Task: estimate the LDA result for SrAgAl<sub>2</sub>Si (space group Imm2).
Answer: N(E) within ~0.4 eV of E<sub>F</sub> 0.236 states/eV per atom

Q: What does GFN1-xTB (tight binding) give for Pb<sub>3</sub>CdSe<sub>3</sub>Te (space group R3m)?
A: The bulk modulus is 73 GPa.

Q: What does PBEsol give for Pd<sub>2</sub>InGa (space group P4/mmm)?
A: The elastic stiffness coefficient c<sub>13</sub> is 122.9 GPa, the elastic stiffness coefficient c<sub>33</sub> is 180.0 GPa, the elastic stiffness coefficient c<sub>44</sub> is 47.86 GPa, the Voigt-Reuss-Hill Poisson ratio ν<sub>VRH</sub> is 0.381, the longitudinal acoustic velocity (polycrystalline average) is 4.289 km/s and the v<sub>t</sub> (polycrystal) is 1.881 km/s.

Task: estimate the r²SCAN result for WRu<sub>2</sub>Pd (space group P4/mmm).
Answer: volume per atom 14 Å^3/atom

Q: What does HSEsol give for RuScSr2O6 (space group Fm-3m, #225) (remark: not the ground state)?
A: The lowest q = 0 optical phonon frequency ν<sub>opt</sub> (minus sign if imaginary) is -130.1 cm-1.

Q: What does HSEsol give for ZrPtGe (space group F-43m)?
A: The calculated band-gap energy is 1.6 eV.

Task: estimate the PBEsol result for Cs<sub>3</sub>Au<sub>2</sub>I (space group Immm).
Answer: formation energy from the elements -0.6 eV per atom

Q: What does PET-OMAD-S (machine-learned potential) give for Ti<sub>2</sub>GaN (space group R-3m) (under 5 GPa)?
A: The volume per atom is 12 Å^3/atom.

Task: estimate the PET-MAD-S 1.6 (machine-learned potential) result for Nb<sub>3</sub>N (space group P-6m2) (constrained to the Re<sub>3</sub>N lattice).
Answer: lowest q = 0 optical phonon frequency ν<sub>opt</sub> (minus sign if imaginary) -134.8 cm-1

Q: What does MGGAC give for MgSc<sub>2</sub>SiO<sub>6</sub> (space group R3)?
A: The average electron effective mass is 2.61 m_0.

Task: estimate the LDA result for wurtzite BeO (space group P63mc).
Answer: volume per atom 7 Å^3/atom
Experimentally, it has a volume of 6.90 Å³/atom (diffraction).

Task: estimate the HSEsol result for Pb4CdS3Se2 (space group I4mm).
Answer: volume per atom 26 Å^3/atom